Simulation summary

Compound & Space group & Case & Method & Remark & Result & experiment \\
\hline
trigonal Sc$_{3}$Si$_{5}$ & P31m & neutral Sc interstitial, 24-atom supercell & r²SCAN+D3(BJ) & doubtful: the average over energy may be far from the value at the Fermi level itself, and can even change the other way & D(E) averaged from about 0.4 eV below to about 0.4 eV above E$_{F}$ 0.399 states/eV per atom & - \\
monoclinic MnTa$_{2}$S$_{6}$ & C2/m & - & rVV10 & - & V/N 19.6 Å3/atom & - \\
(11$\bar{2}$0)-oriented corundum-type divanadium trioxide surface & R$\bar{3}$c & 7.2 Å thick & DFT-r2SCAN & doubtful: the cells may be in different spin or electronic states, so their differences needn't come from the stated change & surface formation energy 1.47 J/m² & - \\
(001)-oriented monoclinic MnPd$_{10}$ surface & C2/m & 17.7 Å thick & DFT-r2SCAN & - & D(E) averaged from about 0.2 eV below to about 0.2 eV above E$_{F}$ 1.081 states/eV per atom; spin polarization near E$_{F}$ -38.33 %; maximum atom-resolved spin moment 4.267 μB & - \\
monoclinic MgAl$_{2}$GeO$_{6}$ & C2/c & Mg-site Ag, site fraction 1/4 & DD-r²SCANH & doubtful & calculated largest eigenvalue gap in the neighborhood of the Fermi level 3.537 eV & - \\
(110)-oriented cubic KBaSb surface & F$\bar{4}$3m & 14.4 Å thick & HISS & - & conduction band minimum below the vacuum level 2.02 eV & - \\
(100)-oriented tetragonal HfTiZnGa surface & I$\bar{4}$m2 & 6.2 Å thick & DFT-HSE06 & - & D(E) averaged from about 0.2 eV below to about 0.2 eV above E$_{F}$ 0.619 states/eV per atom & - \\
monoclinic KEuPdO$_{3}$ & C2/m & - & DFT-r2SCAN & - & maximum atom-resolved spin moment 6.127 μB & - \\
Co2Ni3 & I4/mmm & - & DFT-PBEsol & - & unit-cell edge length a 2.436 Å; length of lattice vector c 17.52 Å; theoretical density 9.389 g/cm3; mean nearest-neighbour (NN) spacing 2.436 Å; minimum interatomic distance 2.435 Å & Co0.4Ni0.6 (alloy, Fm-3m): density 9 g/cm³ (film, electrodeposited) \\
Hf6Si2P & P-62m & - & PET-OMat-S (machine-learned potential) & without LO-TO splitting & highest-frequency Γ mode without LO–TO splitting 386 cm-1 & - \\
trigonal HfTi$_{3}$Bi$_{2}$P$_{2}$ & P3m1 & - & MACE-MPA-0 (machine-learned potential) & - & incompressibility 111 GPa & - \\
PuRh3 & Pm-3m & neutral Pu-on-Rh antisite, 32-atom cell, Pu-rich & DFT-PBEsol & doubtful: the cells may be in different spin or electronic states, so their differences needn't come from the stated change & formation energy -8.63 eV & - \\
Ca3Mg2Al7 & C2/m & - & PET-MAD-S 1.6 (machine-learned potential) & - & G$_{Hill}$ 34.06 GPa; Young's modulus (Voigt–Reuss–Hill average) 84.33 GPa; Voigt-Reuss-Hill Poisson ratio ν$_{VRH}$ 0.238; speed of sound (longitudinal, polycrystalline) 6.554 km/s; polycrystalline transverse sound velocity 3.844 km/s; θ$_{D}$ from the mean sound velocity 456.5 K & - \\
orthorhombic iron disilicide (FeSi$_{2}$) & Cmce & Fe-site Hf (site 2 of 2), site fraction 1/16 & r²SCAN+rVV10 & - & substitutional energy 3.13 eV & - \\
Cr3Si-type Mo$_{3}$Al & - & - & DFT (LDA) & - & D(E) averaged from about 0.4 eV below to about 0.4 eV above E$_{F}$ 0.456 states/eV per atom & - \\
rhombohedral CdZnSe$_{2}$ & R3m & - & SOGGA & - & calculated lowest direct band-gap energy E$_{dir}$ 0.569 eV & CdZnSe2 (alloy, F-43m): band gap 2.1 eV (experimental value quoted from Adachi's 2009 compilation) \\
orthorhombic SnGe$_{2}$Si$_{5}$ & Amm2 & Sn-site Sb, doped with 25% antimony & DFT-r2SCAN & - & calculated occupied-unoccupied gap 0.000 eV & - \\
tetragonal Sr$_{4}$BiP$_{2}$ & I$\bar{4}$2d & Sr-site Ba, site fraction 1/16 & DFT-PBEsol & - & unit-cell edge length a 9.520 Å; length of lattice vector c 9.411 Å; average distance from the dopant site to its 8 nearest neighbors 3.398 Å; volume change per atom 0.962 % & - \\
tetragonal Pb$_{4}$Se$_{3}$Te & P4/mmm & Te-site Bi, site fraction 1/4 & SCAN & - & calculated occupied-unoccupied gap 0.000 eV & - \\
(010)-oriented orthorhombic Sc$_{2}$Ga$_{3}$AlN$_{6}$ surface & Cmmm & 6.4 Å thick & DFT-HSE06 & - & mean nearest-neighbour (NN) spacing 2.055 Å; separation of the film's two opposite outermost atomic planes 4.231 Å; minimum interatomic distance 1.996 Å & - \\
tetragonal ScRhAu$_{2}$ & I$\bar{4}$m2 & - & DFT-HSE06 & - & D(E) averaged from about 0.2 eV below to about 0.2 eV above E$_{F}$ 0.326 states/eV per atom; ⟨v$_{F}$⟩ 6.274 10⁵ m/s & - \\
LaPtAuAl5 & Imm2 & Lu substituting for La, 1 in 4 & DFT-r2SCAN & - & substitutional energy 0.98 eV & - \\
tetragonal Sr$_{2}$CaInN & P4/mmm & Sr-site Hf, site fraction 1/12 & DFT-PBEsol & - & D(E) averaged from about 0.4 eV below to about 0.4 eV above E$_{F}$ 0.721 states/eV per atom & - \\
Li$_{5}$CuO$_{4}$ & - & (100) film, around 10 Å in thickness, indices relative to the ordered structure's axes, outermost Li exchanged for K & PBEsol+DMFT & - & calculated electronic band gap 1.71 eV & - \\
(100)-oriented monoclinic Pd$_{2}$Au$_{6}$Al surface & C2/m & 21.1 Å thick & HISS & - & calculated electronic band gap 0.00 eV & - \\
monoclinic Ge$_{4}$Sn & C2/m & - & DFT (LDA) & - & D(E) averaged from about 0.4 eV below to about 0.4 eV above E$_{F}$ 0.066 states/eV per atom & - \\
(010)-oriented monoclinic RbCo$_{3}$O$_{6}$ surface & C2/m & 4.2 Å thick & DFT-HSE06 & doubtful & conduction band minimum below the vacuum level 5.30 eV & - \\
orthorhombic Ta$_{6}$W$_{5}$Mo & Immm & neutral vacancy on the Ta sublattice (next to 1 Mo and 7 W), 24-atom cell, chemical potentials of the pure elements & DFT-PBEsol & - & formation energy 5.08 eV & - \\
tetragonal Sc$_{4}$PdAg$_{3}$ & P4/mmm & - & DFT-PBEsol & without LO-TO splitting & highest-frequency Γ mode without LO–TO splitting 236 cm-1 & - \\
hexagonal BaMgCu$_{2}$ & P6$_{3}$/mmc & - & N12 & - & D(E) averaged from about 0.4 eV below to about 0.4 eV above E$_{F}$ 0.521 states/eV per atom & - \\
hexagonal Zr4InSiC2(11-20) surface & P-6m2 & film 5.0 angstroms in thickness & DFT-HSE06 & - & work function φ 3.38 eV & - \\
(110)-oriented tetragonal TiVZn$_{4}$ surface & P4/mmm & 7.7 Å thick & DFT-r2SCAN & doubtful & mean nearest-neighbour (NN) spacing 2.605 Å; separation of the film's two opposite outermost atomic planes 6.065 Å; minimum interatomic distance 2.541 Å & - \\